Computed values

ZrTiSi4 (P2/c) | DFT (LDA) | density of states within about 0.4 eV of the Fermi level 0.364 states/eV per atom
hexagonal CoSb6Se2 (No. 189) | DFT (r2SCAN) | density of states at the Fermi level 0.568 states/eV per atom
Ge3Si3N8 (R3), +2.25% biaxial strain in the (0001) plane, other dimensions held | DFT (PBE) | energy relative to the unstrained cell 17.45 meV/atom | mean in-plane stress, positive in tension 11.27 GPa
orthorhombic IrSi, constrained to the PtSi lattice | DFT (PBE) | theoretical band gap 0.00 eV
tetragonal KAgO (No. 139), sheared by +4.5% between the [110] and [001] axes | DFT (PBEsol) | energy relative to the unstrained cell 1.215 meV/atom | shear stress 0.397 GPa
hexagonal Co6TiSiGe5 (No. 183), uniaxial [0001] strain of -0.75% | DFT (LDA) | density of states within about 0.4 eV of the Fermi level 0.771 states/eV per atom | largest spin moment on one atom 0.000 μB
rhombohedral FePdSi4 (No. 166), -2.25% isotropic strain within the (0001) plane | WC | density of states within about 0.2 eV of the Fermi level 0.306 states/eV per atom
Mo3Al8 (C2/m), -2% uniaxial strain along [010] | DFT (r2SCAN) | volume 14.8 Å³ per atom
cubic VSi (No. 216) | DFT (PBE) | theoretical band gap 0.00 eV
As2Te3 (C2/m) | SevenNet-l3i5+D3(BJ) (machine-learned potential) (remark: without LO-TO splitting) | highest zone-center phonon 184 cm⁻¹; vs experimental value: highest zone-centre phonon = 200 cm⁻¹ (alpha, monoclinic, powder, 300 K, Raman spectroscopy)
orthorhombic ordered Zr0.75Ti0.25O2 (No. 25) | DFT (PBEsol) | lattice constant a 3.536 Å | lattice constant b 7.080 Å | lattice constant c 5.181 Å | density 5.755 g/cm³ | mean distance to the nearest neighbour 2.002 Å
Ti4C3N (Pm-3m) | DFT (PBEsol) | lowest optical phonon at the zone centre (negative if imaginary) 296.4 cm⁻¹
rutile SnO2 (No. 136), Imma symmetry before relaxation | PET-MAD-S 1.6 (machine-learned potential) | energy relative to the rutile structure 1.12 meV/atom
CrNbS2O10 (P4), +3% uniaxial strain along [100], other dimensions held | DFT (PBEsol) | theoretical band gap 0.00 eV
rhombohedral Hf2Zr2C3N (No. 160) | PET-MAD-S 1.6 (machine-learned potential) | lowest optical phonon at the zone centre (negative if imaginary) 86.60 cm⁻¹
tetragonal MnRuPt3Ni3 (No. 99) | DFT (PBE) | lattice constant a 3.836 Å | lattice constant c 7.347 Å | density 14.09 g/cm³ | mean distance to the nearest neighbour 2.590 Å | shortest distance from Ru to its first shell of neighbours 2.596 Å | longest distance from Ru to its first shell of neighbours 2.805 Å